{"compound": "GaIn₂N₃", "space_group": "P3m1", "method": "PET-OMAD-S (machine-learned potential)", "volume per atom [Å³ per atom]": 14.1}
{"compound": "Ag3Cu3Sn2", "space_group": "Pmm2", "system": "-3% biaxial strain in the (001) plane", "method": "GGA-PBEsol", "volume per atom [Å³ per atom]": 15.9}
{"compound": "BaSr₂Ti₃O₉", "space_group": "Cmmm", "system": "(001)-plane biaxial strain: -1%", "method": "GGA-PBEsol", "volume per atom [Å³ per atom]": 11.9}
{"compound": "Sr₄HgCdGe₂", "space_group": "R3̄m", "system": "(112̄0)-plane biaxial strain: -2%", "method": "GGA-PBEsol", "volume per atom [Å³ per atom]": 27.9}
{"compound": "PbFeO₂", "space_group": "P4/mmm", "method": "r²SCAN", "volume per atom [Å³ per atom]": 14.1}
{"compound": "WMoS₂Se₂", "space_group": "Pm", "system": "(001)-plane biaxial strain: +3%", "method": "GFN1-xTB (tight binding)", "remark": "doubtful: it relaxed to a cell whose proportions differ from the given one's by over 8%", "volume per atom [Å³ per atom]": 19.2}
{"compound": "Na₃Li₂CrO₄", "space_group": "Pmn2₁", "method": "PBE+U", "volume per atom [Å³ per atom]": 12.2}
{"compound": "CoNi2Si6", "space_group": "Immm", "system": "-1% uniaxial strain along [100]", "method": "PET-OMat-S (machine-learned potential)", "volume per atom [Å³ per atom]": 13.0}
{"compound": "Sn2Si3CGe4", "space_group": "Imm2", "system": "+1% biaxial strain in the (001) plane", "method": "GFN1-xTB (tight binding)", "volume per atom [Å³ per atom]": 21.8}
{"compound": "Sc₂GeHfO₇", "space_group": "Cm", "system": "(001)-plane biaxial strain: -1%", "method": "revTPSS", "volume per atom [Å³ per atom]": 13.6}
{"compound": "ordered ReSe₀.₇₅Te₁.₂₅", "space_group": "Pm", "method": "PBE+D3(BJ)", "volume per atom [Å³ per atom]": 22.4}
{"compound": "MnNiP", "space_group": "P6̄2m", "method": "LDA", "volume per atom [Å³ per atom]": 10.6}
{"compound": "beta-tin(II) selenide", "space_group": "Cmcm", "system": "+0.8% strain applied along the [001] axis", "method": "rev-vdW-DF2", "volume per atom [Å³ per atom]": 26.9, "measured": "unstrained SnSe (Fm-3m): volume 27.27 Å³/atom (diffraction)"}
{"compound": "zinc-blende Si₀.₅Ge₀.₅", "method": "r²SCAN", "volume per atom [Å³ per atom]": 21.3}
{"compound": "CsCdI₂Br", "space_group": "Pmmm", "method": "GGA-PBEsol", "volume per atom [Å³ per atom]": 37.6}
{"compound": "Fe₂SbTe", "space_group": "P6̄m2", "system": "+1.6% strain applied along the [0001] axis", "method": "GGA-PBEsol", "volume per atom [Å³ per atom]": 16.9}